Calculated properties

- fluorite-type SrCl2: PBEsol Poisson's ratio (Hill average) 0.328, longitudinal speed of sound in a polycrystal 4.267 km/s, transverse speed of sound in a polycrystal 2.161 km/s, elastic Debye temperature 238.8 K [experimental value: Poisson's ratio 0.328 (fluorite, 300 K, Hill average from single-crystal constants, resonance), longitudinal speed of sound 4.284 km/s (fluorite, single crystal, 298 K, isotropic Hill average from single-crystal elastic constants, Brillouin scattering), transverse speed of sound 2.173 km/s (fluorite, single crystal, 298 K, isotropic Hill average from single-crystal elastic constants, Brillouin scattering), Debye temperature 236.7 K (fluorite, single crystal, 298 K, from elastic constants, isotropic Hill average from single-crystal elastic constants, Brillouin scattering)]
- cubic Na3PSe4 (#217): LDA Poisson's ratio (Hill average) 0.363, longitudinal speed of sound in a polycrystal 3.163 km/s, transverse speed of sound in a polycrystal 1.466 km/s, elastic Debye temperature 174.3 K
- willemite-II Si3N4 (I-43d): PBEsol Poisson's ratio (Hill average) 0.264, Vickers hardness (empirical estimate) 22.00 GPa, longitudinal speed of sound in a polycrystal 11.46 km/s, transverse speed of sound in a polycrystal 6.485 km/s, elastic Debye temperature 1010 K [experimental value: Si3N4 (hexagonal): Poisson's ratio 0.25; Si3N4 (phase not stated): Knoop hardness 1700 kgf/mm², or 16.67 GPa (HK 50), longitudinal speed of sound 11 km/s, transverse speed of sound 6.25 km/s (ceramic), Debye temperature 1248 K]
- cubic perovskite BaNbO3 (Pm-3m): AM05 Poisson's ratio (Hill average) 0.264, longitudinal speed of sound in a polycrystal 6.851 km/s, transverse speed of sound in a polycrystal 3.879 km/s, elastic Debye temperature 537.4 K
- PdSi (#198): PBEsol Poisson's ratio (Hill average) 0.421, longitudinal speed of sound in a polycrystal 5.151 km/s, transverse speed of sound in a polycrystal 1.904 km/s, elastic Debye temperature 266.9 K
- ZnTe: revPBE+D3(BJ) Poisson's ratio (Hill average) 0.311, longitudinal speed of sound in a polycrystal 3.743 km/s, transverse speed of sound in a polycrystal 1.962 km/s, elastic Debye temperature 215.8 K [experimental value: Poisson's ratio 0.3 (isotropic average of measured elastic constants), longitudinal speed of sound 3.8 km/s (298 K), Debye temperature 220 K]
- PbS (#225), keeping the PbSe lattice: PBE Poisson's ratio (Hill average) 0.204, longitudinal speed of sound in a polycrystal 3.131 km/s, transverse speed of sound in a polycrystal 1.910 km/s, elastic Debye temperature 202.0 K [experimental value: unstrained PbS (Fm-3m): Poisson's ratio 0.28 (300 K, ultrasonic pulse-echo), longitudinal speed of sound 3450 m/s (300 K, ultrasonic pulse-echo); unstrained PbS (NaCl type, Fm-3m): transverse speed of sound 1910 m/s, or 1.91 km/s; unstrained PbS (cubic, Fm-3m): Debye temperature 227 K (single crystal)]
- ordered MgTe0.75Se0.25 (#215): LDA Poisson's ratio (Hill average) 0.360, longitudinal speed of sound in a polycrystal 3.928 km/s, transverse speed of sound in a polycrystal 1.836 km/s, elastic Debye temperature 196.8 K
- rock-salt PbSe (#225): r2SCAN+rVV10 Poisson's ratio (Hill average) 0.265, longitudinal speed of sound in a polycrystal 3.447 km/s, transverse speed of sound in a polycrystal 1.948 km/s, elastic Debye temperature 210.3 K [experimental value: Poisson's ratio 0.28, longitudinal speed of sound 3220 m/s, or 3.22 km/s (NaCl type), transverse speed of sound 1750 m/s (300 K, ultrasonic pulse-echo), Debye temperature 138 K (200 K, calorimetric)]
- Ge: PBEsol Poisson's ratio (Hill average) 0.212, Vickers hardness (empirical estimate) 7.248 GPa, longitudinal speed of sound in a polycrystal 4.985 km/s, transverse speed of sound in a polycrystal 3.015 km/s, elastic Debye temperature 349.7 K [experimental value: Poisson's ratio 0.26 (diamond, 300 K), Knoop hardness 780 kgf/mm² (diamond, 300 K), longitudinal speed of sound 5400 m/s (low frequency), transverse speed of sound 3.26 km/s, Debye temperature 370 K (diamond structure, approximate value)]
- ZnCsF3 (#221): PBEsol Poisson's ratio (Hill average) 0.298, longitudinal speed of sound in a polycrystal 4.659 km/s, transverse speed of sound in a polycrystal 2.498 km/s, elastic Debye temperature 337.9 K
- rock-salt RbCl: PBEsol Poisson's ratio (Hill average) 0.286, longitudinal speed of sound in a polycrystal 3.135 km/s, transverse speed of sound in a polycrystal 1.716 km/s, elastic Debye temperature 174.3 K [experimental value: Poisson's ratio 0.297 (rock salt, 295 K, Hill average from single-crystal stiffnesses, ultrasonic pulse), longitudinal speed of sound 3.056 km/s (rock salt, 295 K, Hill average from single-crystal stiffnesses, ultrasonic pulse), transverse speed of sound 1.657 km/s (NaCl structure, polycrystal, derived from elastic constants and density, VRH average), Debye temperature 165 K]
- cubic CsPbCl3 (Pm-3m): PBEsol Poisson's ratio (Hill average) 0.325, longitudinal speed of sound in a polycrystal 3.040 km/s, transverse speed of sound in a polycrystal 1.549 km/s, elastic Debye temperature 157.2 K [experimental value: Poisson's ratio 0.373 (cubic perovskite, single crystal, 323 K, isotropic Hill average from single-crystal elastic constants, ultrasonic pulse), longitudinal speed of sound 2.594 km/s (cubic perovskite, 323 K, isotropic Hill average from single-crystal constants, pulse ultrasonic elastic constants), transverse speed of sound 1.166 km/s (cubic perovskite, single crystal, 323 K, isotropic Hill average from single-crystal elastic constants, ultrasonic pulse), Debye temperature 119 K (cubic perovskite, single crystal, 323 K, from elastic constants, isotropic Hill average from single-crystal elastic constants, ultrasonic pulse)]
- alpha-Sn: PBEsol Poisson's ratio (Hill average) 0.279, Vickers hardness (empirical estimate) 3.324 GPa, longitudinal speed of sound in a polycrystal 3.557 km/s, transverse speed of sound in a polycrystal 1.968 km/s, elastic Debye temperature 200.2 K [experimental value: Debye temperature 210 K (gray, calorimetric, low-temperature limit); Sn (I41/amd): Poisson's ratio 0.34 (polycrystal, rolled), Vickers hardness 0.05 GPa, longitudinal speed of sound 3.32 km/s (293 K, isotropic solid), transverse speed of sound 1.67 km/s (293 K, isotropic solid)]
- cubic perovskite TaSrO3: optB88-vdW Poisson's ratio (Hill average) 0.296, longitudinal speed of sound in a polycrystal 6.253 km/s, transverse speed of sound in a polycrystal 3.367 km/s, elastic Debye temperature 472.5 K
- B1 PbTe: LDA Poisson's ratio (Hill average) 0.255, longitudinal speed of sound in a polycrystal 3.293 km/s, transverse speed of sound in a polycrystal 1.888 km/s, elastic Debye temperature 195.4 K [experimental value: Poisson's ratio 0.256 (isotropic average of measured elastic constants), longitudinal speed of sound 2.9 km/s (NaCl type), transverse speed of sound 1600 m/s (NaCl type), Debye temperature 125 K (cubic, single crystal)]